First-principles data

Within HSE06, Rb2Sr2(CO3)3 [I213, No. 199] is found to have an ε∞ of 2.46, a refractive index (RI) of 1.57, a birefringence magnitude of 0.000, a normal-incidence reflectivity from ε∞ of 0.049 and an electronic contribution to the polarizability of 18.6 Å³ per formula unit.

Cs3Y2Br9 [R-3c, No. 167] was studied in HSE06, where its ε∞ equals 3.07, its refractive index (RI) equals 1.75, its birefringence magnitude equals 0.004, its normal-incidence reflectivity from ε∞ equals 0.075 and its electronic contribution to the polarizability equals 49.2 Å³ per formula unit.

Within r2SCAN and r2SCAN+rVV10, SrLaCuTeS2 [Cmcm, No. 63] is found to have an ε∞ of 6.06, an ionic dielectric constant of 6.76, a refractive index (RI) of 2.46, a birefringence magnitude of 0.256, a normal-incidence reflectivity from ε∞ of 0.178 and an electronic contribution to the polarizability of 24.8 Å³ per formula unit.

Ba2Ca3Sb4 [P21/c, No. 14] was studied in r2SCAN and r2SCAN+rVV10, where its ε∞ equals 11.2, its ionic dielectric constant equals 8.32, its refractive index (RI) equals 3.35, its birefringence magnitude equals 0.363, its normal-incidence reflectivity from ε∞ equals 0.292 and its electronic contribution to the polarizability equals 56.1 Å³ per formula unit.

Ga2Te2Se [Cc, No. 9] was studied in HSE06, where its ε∞ equals 8.07, its refractive index (RI) equals 2.84, its birefringence magnitude equals 0.138, its normal-incidence reflectivity from ε∞ equals 0.230 and its electronic contribution to the polarizability equals 24.6 Å³ per formula unit.

CrI2 [C2/m, No. 12] was studied in r2SCAN+U+rVV10 and HSE06, where its ε∞ equals 4.58, its ionic dielectric constant equals 2.31, its refractive index (RI) equals 2.14, its birefringence magnitude equals 0.295, its normal-incidence reflectivity from ε∞ equals 0.132 and its electronic contribution to the polarizability equals 13.2 Å³ per formula unit.

Mn3O4 [I41/amd, No. 141] was studied in HSE06, where its ε∞ equals 4.70, its refractive index (RI) equals 2.17, its birefringence magnitude equals 0.290, its normal-incidence reflectivity from ε∞ equals 0.136 and its electronic contribution to the polarizability equals 10.4 Å³ per formula unit. Experiment gives it a refractive index of 2.46 (tetragonal, 293 K) and a size of the birefringence of 0.31 (hausmannite, at 589 nm, uniaxial negative).

La2O2Se [P-3m1, No. 164] was studied in HSE06, where its ε∞ equals 4.89, its refractive index (RI) equals 2.21, its birefringence magnitude equals 0.027, its normal-incidence reflectivity from ε∞ equals 0.142 and its electronic contribution to the polarizability equals 14.0 Å³ per formula unit.

RbDy2CuSe4 [Cmcm, No. 63] was studied in HSE06, where its ε∞ equals 6.15, its refractive index (RI) equals 2.48, its birefringence magnitude equals 0.164, its normal-incidence reflectivity from ε∞ equals 0.181 and its electronic contribution to the polarizability equals 31.0 Å³ per formula unit.

YAuSe2 [Pmn21, No. 31] was studied in r2SCAN and r2SCAN+rVV10, where its ε∞ equals 8.52, its ionic dielectric constant equals 11.3, its refractive index (RI) equals 2.92, its birefringence magnitude equals 0.277, its normal-incidence reflectivity from ε∞ equals 0.240 and its electronic contribution to the polarizability equals 17.0 Å³ per formula unit.

SnGe2O6 [C2/c, No. 15] was studied in r²SCAN, where its ε∞ equals 3.29, its ionic dielectric constant equals 4.64, its refractive index (RI) equals 1.81, its birefringence magnitude equals 0.008, its normal-incidence reflectivity from ε∞ equals 0.084 and its electronic contribution to the polarizability equals 12.4 Å³ per formula unit.

Ba2LaWO6 [C2/m, No. 12] was studied in HSE06, where its ε∞ equals 4.56, its refractive index (RI) equals 2.13, its birefringence magnitude equals 0.090, its normal-incidence reflectivity from ε∞ equals 0.131 and its electronic contribution to the polarizability equals 20.8 Å³ per formula unit.

KMgAs [P4/nmm, No. 129] was studied in HSE06, where its ε∞ equals 5.92, its refractive index (RI) equals 2.43, its birefringence magnitude equals 0.280, its normal-incidence reflectivity from ε∞ equals 0.174 and its electronic contribution to the polarizability equals 11.7 Å³ per formula unit.

GePO3F [P21/c, No. 14] was studied in HSE06, where its ε∞ equals 2.76, its refractive index (RI) equals 1.66, its birefringence magnitude equals 0.072, its normal-incidence reflectivity from ε∞ equals 0.062 and its electronic contribution to the polarizability equals 7.44 Å³ per formula unit.

Zn2(AsO4)(OH) [P-1] was studied in HSE06, where its ε∞ equals 3.00, its refractive index (RI) equals 1.73, its birefringence magnitude equals 0.059, its normal-incidence reflectivity from ε∞ equals 0.072 and its electronic contribution to the polarizability equals 9.90 Å³ per formula unit. In the lab, Zn2(AsO4)(OH) (P-1) shows a refractive index of 1.771 (paradamite, at 589 nm). In the lab, Zn2(AsO4)(OH) (adamite, Pnnm) shows a size of the birefringence of 0.049 (at 589 nm).

Within r2SCAN+U and HSE06, SrFeRhO6 [P312, No. 149] is found to have an ε∞ of 7.44, an ionic dielectric constant of 9.04, a refractive index (RI) of 2.73, a birefringence magnitude of 1.147, a normal-incidence reflectivity from ε∞ of 0.215 and an electronic contribution to the polarizability of 19.2 Å³ per formula unit.

TmAgTe2 [P-421m, No. 113] was studied in r2SCAN and r2SCAN+rVV10, where its ε∞ equals 9.86, its ionic dielectric constant equals 7.61, its refractive index (RI) equals 3.14, its birefringence magnitude equals 0.134, its normal-incidence reflectivity from ε∞ equals 0.267 and its electronic contribution to the polarizability equals 20.2 Å³ per formula unit.

Pb3SnTe4 [P4/mmm, No. 123] was studied in HSE06, where its ε∞ equals 26.0, its refractive index (RI) equals 5.10, its birefringence magnitude equals 0.036, its normal-incidence reflectivity from ε∞ equals 0.452 and its electronic contribution to the polarizability equals 57.3 Å³ per formula unit. In the lab, Sn0.25Pb0.75Te (alloy, Fm-3m) shows an electronic permittivity of 38 (film, 300 K, infrared reflectivity).

Within HSE06, C16H12MnN2O4 [P-1, No. 2] is found to have an ε∞ of 3.18, a refractive index (RI) of 1.78, a birefringence magnitude of 0.483, a normal-incidence reflectivity from ε∞ of 0.079 and an electronic contribution to the polarizability of 32.9 Å³ per formula unit.

Within r2SCAN and r2SCAN+rVV10, Rb4CdCl6 [R-3c, No. 167] is found to have an ε∞ of 2.56, an ionic dielectric constant of 2.92, a refractive index (RI) of 1.60, a birefringence magnitude of 0.005, a normal-incidence reflectivity from ε∞ of 0.053 and an electronic contribution to the polarizability of 27.7 Å³ per formula unit. Measurements on it find a refractive index of 1.58 (at 589 nm).

Mg2InCr3S8 [R-3m, No. 166] was studied in HSE06, where its ε∞ equals 6.29, its refractive index (RI) equals 2.51, its birefringence magnitude equals 0.097, its normal-incidence reflectivity from ε∞ equals 0.185 and its electronic contribution to the polarizability equals 42.1 Å³ per formula unit.

PdP2 [C2/c] was studied in HSE06, where its ε∞ equals 15.4, its refractive index (RI) equals 3.93, its birefringence magnitude equals 0.241, its normal-incidence reflectivity from ε∞ equals 0.353 and its electronic contribution to the polarizability equals 10.0 Å³ per formula unit.

NiTi2O5 [Cmcm] was studied in r2SCAN+U and HSE06, where its ε∞ equals 4.81, its ionic dielectric constant equals 18.2, its refractive index (RI) equals 2.19, its birefringence magnitude equals 0.105, its normal-incidence reflectivity from ε∞ equals 0.140 and its electronic contribution to the polarizability equals 12.1 Å³ per formula unit.

Within HSE06, Ba2YO3F [P4/nmm, No. 129] is found to have an ε∞ of 3.30, a refractive index (RI) of 1.82, a birefringence magnitude of 0.021, a normal-incidence reflectivity from ε∞ of 0.084 and an electronic contribution to the polarizability of 13.5 Å³ per formula unit.